{"compound": "ZnBi₂TiO₆", "space_group": "R3", "method": "DFT (PBE)", "mean electron effective mass [electron masses]": 0.77}
{"compound": "BiSbTe3", "system": "sheet", "method": "DFT-LDA", "remark": "without LO-TO splitting", "highest zone-center phonon frequency [cm⁻¹]": 173}
{"compound": "TiO₂", "space_group": "Pnma", "system": "sheared by +2.25% between the [100] and [010] axes", "method": "PBEsol+U", "mean electronic relative permittivity": 4.076, "long-wavelength refractive index (mean over directions)": 2.019, "measured": "unstrained TiO2 (anatase, I41/amd): refractive index 2.55 (powder); unstrained TiO2 (rutile, P42/mnm): electronic permittivity 7.37 (weighted mean over directions)"}
{"compound": "Li₂SnN₂", "space_group": "P3̄m1", "system": "+0.5% [0001] uniaxial strain", "method": "DFT (PBEsol)", "mean transverse strain [%]": -0.068}
{"compound": "Eu2SSe", "space_group": "R-3m", "method": "SevenNet-0 (machine-learned potential)", "volume [Å³ per atom]": 27}
{"compound": "tetragonal YOF", "space_group": "P4/nmm", "method": "DFT (PBEsol)", "formation energy [eV per atom]": -3.9, "measured": "YOF (R-3m): formation enthalpy -1235 kJ/mol (powder, 298 K, oxide melt drop solution calorimetry)"}
{"compound": "SrHfO3", "space_group": "Imma", "method": "DFT (r2SCAN)", "calculated smallest direct gap [eV]": 4.631, "measured": "SrHfO3 (Pnma): band gap 6.1 eV (film, spectroscopic ellipsometry)"}
{"compound": "HfS₂", "system": "two-dimensional structure, constrained to the TiS₂ lattice", "method": "HSEsol", "calculated band gap [eV]": 1.0}